compound	space group	case	functional	remark	index of refraction	birefringence δ	measured
orthorhombic germanium monosulfide	-	-	PBEsol	of the electrons alone, at long wavelengths	4.04	0.207	refractive index = 3.267 (at 589 nm)
HgIn2Te4	I-42m	-	LDA	of the electrons alone, at long wavelengths	3.63	0.0994	-
aeschynite-type calcium metatantalate	-	-	HSE06+D3	of the electrons alone, at long wavelengths	2.07	0.151	-
orthorhombic terbium manganite	Pnma, #62	on the r2SCAN+U structure	HSE06	on the structure from r²SCAN+U, of the electrons alone, at long wavelengths	2.23	0.0853	-
cubic boron phosphide	-	-	r²SCANh	of the electrons alone, at long wavelengths	2.90	0.000	refractive index = 3.25 (at 589 nm)
corundum-type Mg4Ta2O9	-	-	HSE06	of the electrons alone, at long wavelengths	1.86	0.0198	-
zinc-blende InP	F-43m	-	PBE0	of the electrons alone, at long wavelengths	2.99	0.000	refractive index = 3.549 (at 619.9 nm, spectroscopic ellipsometry)
GdFeO3-type barium zirconium sulfide	-	-	HSE06	of the electrons alone, at long wavelengths	2.75	0.0218	-
cubic scandium fluoride	Pm-3m, #221	-	PBE	of the electrons alone, at long wavelengths	1.49	0.000	refractive index = 1.4 (single crystal, refractometry at 589 nm)
AlSb	F-43m	-	B3LYP	of the electrons alone, at long wavelengths	3.16	0.000	refractive index = 3.1 (at 10000 nm, 300 K, transmission and reflectance)
alpha-copper(I) azide	-	on the r2SCAN structure	r²SCAN with independent particles and HSE06's gap, at long wavelengths	-	2.34	1.06	-
lead chlorapatite (Pb5(PO4)3Cl)	-	-	PBE0	of the electrons alone, at long wavelengths	1.96	0.00483	refractive index = 2.058 (pyromorphite, at 589 nm), size of the birefringence = 0.011 (pyromorphite, at 589 nm)
geikielite (MgTiO3)	R-3	-	PBE	of the electrons alone, at long wavelengths	2.17	0.298	refractive index = 2.19 (geikielite (hexagonal), mean index)
corundum-type Mg4Nb2O9	-	-	PBE0	of the electrons alone, at long wavelengths	1.90	0.0218	-
cubic NaBa4Sb3O12	Im-3m, #229	-	r²SCAN0	of the electrons alone, at long wavelengths	1.90	0.000	-
rock-salt potassium chloride	-	on the r2SCAN+rVV10 structure	HSE06	on the structure from r²SCAN+rVV10, of the electrons alone, at long wavelengths	1.50	0.000	refractive index = 1.4903 (cubic, at 589 nm, 293 K)
orthorhombic cobalt gallate	Imma, #74	-	PBE0	of the electrons alone, at long wavelengths	1.97	0.0195	CoGa2O4 (spinel, Fd-3m): refractive index = 1.999 (single crystal, at 600 nm, ellipsometry)
monoclinic Ba3V4O13	C2/c, #15	-	RPBE	it relaxed far from the starting structure; of the electrons alone, at long wavelengths	1.81	0.0392	-
monoclinic barium pentatitanate	P2_1/c, #14	-	LDA	of the electrons alone, at long wavelengths	2.45	0.0759	-
BaEr2ZnO5	Pnma	-	HSEsol	of the electrons alone, at long wavelengths	2.00	0.0138	-
cubic ZrTe3O8	Ia-3, #206	-	PBE	of the electrons alone, at long wavelengths	2.14	0.000	-
orthorhombic BiMg2VO6	Pnma, #62	-	r²SCANh	of the electrons alone, at long wavelengths	1.91	0.139	-
c-silicon	-	-	revPBE+D3	D3 may have made this false; of the electrons alone, at long wavelengths	3.56	0.000	refractive index = 3.49 (at 1350 nm)
γ-copper(I) bromide	F-43m, #216	-	PBEsol	of the electrons alone, at long wavelengths	2.58	0.000	refractive index = 2.12 (printed as n_e)
cubic nickel(II) oxide	-	on the r2SCAN+D3 structure	HSE06	on the structure from r²SCAN+D3, of the electrons alone, at long wavelengths	2.26	0.000	refractive index = 2.27 (bunsenite, rock-salt, at 671 nm), size of the birefringence = 0.003 (at 590 nm, thin layer, single antiferromagnetic domain below Néel temperature, optic axis [111], approximate)
CsCl-type CsBr	Pm-3m	-	r²SCANh	of the electrons alone, at long wavelengths	1.68	0.000	refractive index = 1.6711 (cubic, single crystal, at 2000 nm, 298 K)
tetragonal KN3	I4/mcm	-	B3LYP	of the electrons alone, at long wavelengths	1.54	0.213	size of the birefringence = 0.14 (at 589 nm, approximate value)
rutile titanium dioxide	-	-	r²SCAN0	of the electrons alone, at long wavelengths	2.37	0.193	refractive index = 2.9 (rutile, larger of the two principal indices), size of the birefringence = 0.287 (rutile, mean value)
carobbiite (potassium fluoride)	-	-	PBE0	of the electrons alone, at long wavelengths	1.37	0.000	refractive index = 1.352 (single crystal, at 589 nm, 298 K)
LiMgPO4	Pnma	-	B3LYP	of the electrons alone, at long wavelengths	1.59	0.0174	-
orthorhombic BiMn2O5	Pbam, #55	-	BLYP	of the electrons alone, at long wavelengths	3.12	0.140	-
wurtzite ZnO	P63mc	-	PBEsol	of the electrons alone, at long wavelengths	2.31	0.00939	refractive index = 2 (zincite), size of the birefringence = 0.016 (zincite, at 589 nm, natural crystal, 99.63% ZnO)